DFT results

When CaMnS$_4$Si (space group Cmcm, No. 63) is calculated with r2SCAN meta-GGA, the largest atomic moment is 4.24 μB, the magnetisation is 0.00 T and the lead of parallel spins over the best other order is -9 meV per magnetic atom.

When B$_2$GeO$_6$Zn (space group R-3, No. 148) is calculated with r2SCAN meta-GGA, the formation energy is -2.16 eV/atom.

When OSSc$_2$ (space group P6$_3$/mmc, No. 194) is calculated with r2SCAN+rVV10, the volume is 14.0 Å³/atom.

When zinc-blende MgTe is calculated with r2SCAN+rVV10, the computed least direct gap is 3.10 eV. Measurements on it find a band gap of 3.67 eV (2 K).

When the (30-32) surface of Cu7Ge2 (space group P-62m) is calculated with GGA-PBEsol, the work function is 4.57 eV.

When ordered Hg$_{0.5}$Zn$_{0.5}$SiAs$_2$ (space group I-4, No. 82) (temperature: 300, grain: 50) is calculated with Boltzmann equation in PET-MAD, on a structure that the potential relaxed and DFT didn't, the share of the lattice thermal conductivity that is tunnelling between modes at 300 K by the Boltzmann equation in a learned potential is 1.09 %, the share of the heat-carrying phonons' scattering that is by four-phonon collisions at 300 K by the Boltzmann equation in a learned potential is 13.0 %, the free path beyond which half of the heat is carried at 300 K by the Boltzmann equation in a learned potential is 135.6 nm, the lattice thermal conductivity along a at 300 K by the Boltzmann equation in a learned potential is 7.31 W/(m K), the lattice thermal conductivity along b at 300 K by the Boltzmann equation in a learned potential is 7.31 W/(m K) and the lattice thermal conductivity along c at 300 K by the Boltzmann equation in a learned potential is 6.01 W/(m K).

We ran DD-r2SCANH with spin-orbit coupling on AsCsO$_6$Te (space group P312, No. 149) and found that its excess of the least direct gap over the band gap by DD-r2SCANH is 0.32 eV.

When Na$_3$Se$_4$ (space group C2, No. 5) is calculated with vdW-DF-cx, the volume is 27.0 Å³/atom.